DFT results

## InGaSTe, 2D slab
PBE+D3(BJ) results
formation enthalpy: -0.4 eV per atom

## Zr₂NbNiSi₄ [No. 6]
PBE results
formation enthalpy: -0.6 eV per atom

## Ti4Si2PbGe [Pmmm], 1 + 1 superlattice
PBE results
remark: doubtful: the cell's symmetry or starting geometry may have kept it from a lower structure
formation enthalpy: -0.2 eV per atom

## TaNbAsP [No. 6], 2/2 SL
WC results
remark: doubtful: it includes the strain energy of another functional's geometry
formation enthalpy: -0.8 eV per atom

## C15 HfFe₂ [No. 227]
MACE-MPA-0 (machine-learned potential) results
formation enthalpy: -0.4 eV per atom

## LiScSeS [No. 187], 3/3 SL
PET-MAD-S 1.6 (machine-learned potential) results
formation enthalpy: -1.8 eV per atom

## Mg₃S₂Se [No. 164]
MACE-MPA-0 (machine-learned potential) results
formation enthalpy: -1.4 eV per atom

## Tl2TeCl6 [Fm-3m]
PBE results
remark: doubtful: it includes the strain energy of another functional's geometry
formation enthalpy: -0.8 eV per atom

## Sn₂Ge₂S₄Se₃Te [No. 156], 4/4 SL
LDA results
formation enthalpy: -0.3 eV per atom

## Cu₂PdSn [No. 31]
r2SCAN results
remark: doubtful: it includes the strain energy of another functional's geometry
formation enthalpy: -0.2 eV per atom

## CoPtNi [No. 156]
PET-OMat-S (machine-learned potential) results
formation enthalpy: 0.0 eV per atom

## AlGaB₂P₄ [No. 156], 2/2 SL
PBEsol results
formation enthalpy: -0.2 eV per atom

## MnP-type palladium monogermanide
MS2 results
remark: doubtful: it includes the strain energy of another functional's geometry
formation enthalpy: -0.5 eV per atom

## Re₃Ga [No. 139]
PBEsol results
formation enthalpy: 0.3 eV per atom

## ordered Hf₀.₂₅Zr₀.₇₅C [No. 65]
MACE-MPA-0 (machine-learned potential) results
formation enthalpy: -0.9 eV per atom

## Sc₂TaNbRu₂Fe₂ [No. 28], 2/2 SL
PBE results
remark: doubtful: it includes the strain energy of another functional's geometry
formation enthalpy: -0.4 eV per atom

## FeCo₂ [No. 187]
LDA results
remark: doubtful: it includes the strain energy of another functional's geometry
formation enthalpy: 0.1 eV per atom

## cubic perovskite cesium lead trichloride
PBEsol results
formation enthalpy: -1.6 eV per atom

## Ga₂AlInAs₂Sb₂ [No. 6], 3/3 SL
PBE results
remark: doubtful: it includes the strain energy of another functional's geometry
formation enthalpy: -0.2 eV per atom

## yttrium oxychloride [No. 129]
PBE results
remark: doubtful: it includes the strain energy of another functional's geometry
formation enthalpy: -3.1 eV per atom
experimental value: formation enthalpy = -1005 kJ/mol, or -3.472 eV/atom (powder, 298 K, solution calorimetry in 4 N HCl)

## Ni₂Pt₂GeSi₃ [No. 6], 1/1 SL
r2SCAN results
remark: doubtful: it includes the strain energy of another functional's geometry
formation enthalpy: -0.5 eV per atom

## CdHgZnSe3 [P3m1]
PBE results
formation enthalpy: -0.5 eV per atom

## Ga₂Al₂SiCO₂ [No. 156], 1/1 SL
PW91 results
remark: doubtful: it includes the strain energy of another functional's geometry
formation enthalpy: -0.6 eV per atom

## SrNaInHg [No. 129], 1/1 SL
revPBE+D3(BJ) results
remark: doubtful: it includes the strain energy of another functional's geometry
formation enthalpy: -0.3 eV per atom

## CsKSn₂P₂ [No. 156], 1/1 SL
PBEsol results
formation enthalpy: -0.4 eV per atom

## In₂B₂N₂SbAs [No. 160], 2/2 SL
PBE+D3(BJ) results
remark: doubtful: it includes the strain energy of another functional's geometry
formation enthalpy: 0.0 eV per atom

## HfWC [No. 156]
PBEsol results
formation enthalpy: -0.5 eV per atom

## TaW₂ [No. 69]
r2SCAN results
formation enthalpy: -0.1 eV per atom

## CoNiSi4 [P4/mmm]
rSCAN results
remark: doubtful: it includes the strain energy of another functional's geometry
formation enthalpy: -0.4 eV per atom

## Y₂AlN₃ [No. 164]
PBEsol results
remark: doubtful: it includes the strain energy of another functional's geometry
formation enthalpy: -1.5 eV per atom

## vanadium ditelluride, 2D slab
MACE-MPA-0 (machine-learned potential) results
remark: doubtful: it includes the strain energy of another functional's geometry
formation enthalpy: -0.3 eV per atom

## lithium orthothiophosphate [No. 121]
PET-OMAD-S (machine-learned potential) results
formation enthalpy: -1.0 eV per atom